[r2SCAN meta-GGA] Heusler TiRu2Al: resistivity ρ at 300 K = 23.7 μΩ·cm
[r2SCAN meta-GGA] ordered MgSe0.2Te0.8 in I-4m2, no. 119, (001) in-plane biaxial strain of -1%: strain energy = 0.801 meV per atom, mean in-plane stress (negative in compression) = -0.404 GPa
[r2SCAN meta-GGA] SrCaGe2TeS3 in Pm, no. 6: mean bond length between the Ge site and its 6 nearest neighbours = 3.014 angstrom
[r2SCAN meta-GGA] Cu3AsTe4 in I-42m, no. 121, uniaxially strained by +1% along [100] (remark: without LO-TO splitting): highest-frequency Γ mode without LO–TO splitting = 192 1/cm
[GGA-PBEsol] AlScInN3 in P2/m: cell volume per atom = 10.8 Å^3/atom
[HSE06 hybrid DFT] A15 V3Ge, ε = -1.5% along [001], all other strain components zero: electronic DOS in a window of about ±0.2 eV centered on the Fermi energy = 0.806 states/eV per atom, strain energy = 0.416 meV per atom, applied uniaxial stress (σ > 0 for tension) = -3.736 GPa
[DFT-LDA] MgCd2HgSe4 in I-42m, no. 121 (remark: without LO-TO splitting): highest-frequency Γ mode without LO–TO splitting = 290 1/cm
[rVV10] NiTeSe4 in P-1, no. 2, using the PtTeSe4 cell parameters: electronic DOS in a window of about ±0.2 eV centered on the Fermi energy = 0.522 states/eV per atom
[GGA-PBEsol] Sb2Te5 in Fdd2, no. 43 (remark: doubtful): c-axis length = 6.952 angstrom
[r2SCAN meta-GGA] InGa2P3 in Imm2, no. 44 (remark: without LO-TO splitting): highest-frequency Γ mode without LO–TO splitting = 380 1/cm
[GGA-PBEsol] Au2S in Pn-3m: cell volume per atom = 23.9 Å^3/atom; vs lab value: volume 21.09 Å³/atom (diffraction)
[vdW-DF-cx] InGaSSe in R3m, -1% biaxial strain in the (0001) plane: cell volume per atom = 25.5 Å^3/atom
[HSE12s] HfMo5Ga2 in P-4m2, on the lattice of HfCr5Ga2: calculated energy band gap = 0.00 eV
[B3PW91] Hg3Zn3Se5Te in P3m1: calculated lowest direct band-gap energy E_dir = 0.874 eV
[DFT-LDA] BeZn2S3 in Imm2, at 3 GPa: cell volume per atom = 16.3 Å^3/atom
[GGA-PBEsol] Fe2CoIr6 in P-31m, no. 162: magnetic moment = 0.71 μB per atom
[r²SCAN+rVV10] WTlOBr4 in C2/m, +0.8% biaxial strain in the (100) plane: electronic DOS in a window of about ±0.2 eV centered on the Fermi energy = 0.864 states/eV per atom, strain energy = 1.559 meV per atom, mean in-plane stress (negative in compression) = 1.172 GPa
[rMS-RPBEl] ScInBiO2 in I4mm, no. 107, (001) in-plane biaxial strain of +1.2%: cell volume per atom = 19.1 Å^3/atom
[GGA-PBEsol] Ga3AlSbP3 in Pm: formation energy = -0.32 eV/atom
[vdW-DF2] Ru2RhNiAl4 in Pmm2, no. 25, ε = -3% along [100], all other strain components zero: strain energy = 12.21 meV per atom, applied uniaxial stress (σ > 0 for tension) = -9.269 GPa
[HSE06 hybrid DFT] wurtzite CdS in P63mc, -2.25% uniaxial strain along [1-100]: lowest optical phonon frequency at Γ (imaginary shown as negative) = 44.53 1/cm
[LDA (VWN)] CaCuAl in I4/mmm, no. 139: calculated energy band gap = 0.00 eV
[SCAN+rVV10] CdSn2Br6 in C2/m, no. 12: formation energy = -1.04 eV/atom
[TPSSh] InBN2 in P-4m2, +0.75% biaxial strain in the (110) plane: calculated energy band gap = 1.37 eV